{"compound": "Cl2 Cu1 O6 Se2 Sr2", "space_group": "P21/c, monoclinic", "method": "r2SCAN meta-GGA", "largest atom-resolved magnetic moment [Bohr magnetons]": 0.69, "magnetization [T]": 0.00, "E(lowest non-FM order) − E(FM) [meV per magnetic atom]": -12}
{"compound": "O7 Sr3 Ti1 V1", "space_group": "I4mm, tetragonal", "method": "r2SCAN+U", "ρ [g cm⁻³]": 5.13, "energy relative to the most stable decomposition products [meV atom⁻¹]": 4}
{"compound": "δ-YH2", "space_group": "Fm-3m, cubic", "system": "(331) surface plane", "method": "r2SCAN meta-GGA", "workfunction [eV]": 2.03}
{"compound": "Ba2BiNbO6", "space_group": "R-3", "method": "G0W0@r2SCAN (with r2SCAN's spin-orbit coupling added)", "theoretical G0W0+SOC direct band gap [eV]": 3.10, "theoretical minimum direct gap minus fundamental gap from G0W0 with spin-orbit coupling [eV]": 0.04}
{"compound": "CdGaAlS4", "space_group": "I-4", "method": "r2SCAN+rVV10", "net magnetization [μ_B/atom]": 0.00}
{"compound": "Br2 Co1 O3 Sb2", "space_group": "P-1, triclinic", "method": "r2SCAN+U+rVV10", "largest atom-resolved magnetic moment [Bohr magnetons]": 2.55, "magnetization [T]": 0.00, "E(lowest non-FM order) − E(FM) [meV per magnetic atom]": -4}
{"compound": "Hf1 O4 Zn2", "space_group": "P4322, tetragonal", "method": "r2SCAN meta-GGA", "shear modulus of elasticity [GPa]": 60, "E [GPa]": 161}
{"compound": "Ni2 Sc3 Zn3", "space_group": "Cmcm, orthorhombic", "system": "(021) surface plane, no spin", "method": "r2SCAN meta-GGA", "surface formation energy [J/m2]": 1.46}
{"compound": "Mg3NbRh4", "space_group": "Pmmm", "method": "r2SCAN meta-GGA", "remark": "the crystal is unstable", "reaction energy ΔEr for decomposition yielding solid Mg [eV per Mg atom]": 0.57}
{"compound": "Mo1 Os1 Ta2", "space_group": "Fm-3m, cubic", "method": "the RPA on formation and cohesion (on r2SCAN's orbitals)", "RPA cohesive energy [eV/atom]": 8.20, "energy of formation from the elements within the RPA [eV/atom]": -0.407}
{"compound": "antiperovskite Li3SeF", "method": "r2SCAN meta-GGA", "bulk elastic modulus [GPa]": 51}
{"compound": "Mg2Rh3Si", "space_group": "R-3m", "method": "r2SCAN meta-GGA", "heat of formation [eV/atom]": -0.60}
{"compound": "Cl6 Cs2 Na1 Y1", "space_group": "Fm-3m, cubic", "observed": "formation enthalpy -2400 kJ/mol, or -2.5 eV/atom (ideal cryolite (elpasolite), cubic, single crystal, 298 K, solution calorimetry with thermochemical cycle)", "method": "r2SCAN+rVV10", "heat of formation [eV/atom]": -2.54}
{"compound": "Ba4 S5 Sn1", "space_group": "R-3m, rhombohedral", "method": "G0W0 with spin-orbit coupling", "theoretical band gap [eV]": 2.36}
{"compound": "C5 Ca4 Ni3", "space_group": "C2/m, monoclinic", "system": "(201) surface plane, no spin", "method": "r2SCAN meta-GGA", "surface formation energy [J/m2]": 1.13}
{"compound": "Li2NiO2", "space_group": "P-3m1", "method": "r2SCAN+DMFT at 600 K", "DMFT magnetic-ion character of the band-edge states (lesser of the two edge values, 0 if there is no gap or a broad band defines it) [%]": 48}